Within DFT-PBEsol, Sc3Ag2Cu in P-3m1, trigonal is found to have an E_f of -0.28 eV atom⁻¹. Within LDA+SOC, Fe2Si in P-3m1 (+1.6% uniaxial strain along [0001]) is found to have a density of states within about 0.2 eV of the Fermi energy of 0.707 states/eV per atom, a maximum atom-resolved spin moment of 2.405 μB and a largest orbital moment magnitude on any atom of 0.050 μB. In2BiSe in Cmmm, orthorhombic was studied in rev-vdW-DF2, where its density of states within about 0.4 eV of the Fermi energy equals 0.359 states/eV per atom. C4H6N4O3S2 in P-1, triclinic (at 3 GPa) was studied in r2SCAN+D3(BJ)-ATM, where its conduction-band effective mass equals 2.56 m_e. Within DFT-PBEsol, ScS in P63/mmc is found to have a mean atomic volume of 17.4 A^3/atom. Measurements on ScS (Fm-3m) find a volume of 17.23 Å³/atom (diffraction). Within MACE-MPA-0 (machine-learned potential), Zr5Se3S in Cm, monoclinic is found to have a lowest q = 0 optical phonon frequency ν_opt (minus sign if imaginary) of 82.75 cm-1. Within PET-OMat-S (machine-learned potential), Ti4CoCu3 in Pmm2, orthorhombic is found to have a shear modulus (VRH average) of 58.07 GPa, an E_VRH of 151.7 GPa, an isotropic Poisson ratio (VRH) of 0.306, an aggregate compressional wave velocity V_P of 5.654 km/s, a S-wave velocity of the polycrystalline material of 2.989 km/s and a Debye temperature derived from elastic moduli of 411.9 K. HgI (dimercury diiodide) in I4/mmm, tetragonal (at 0.5 GPa) was studied in HSE06+D3, where its conduction-band effective mass equals 0.20 m_e.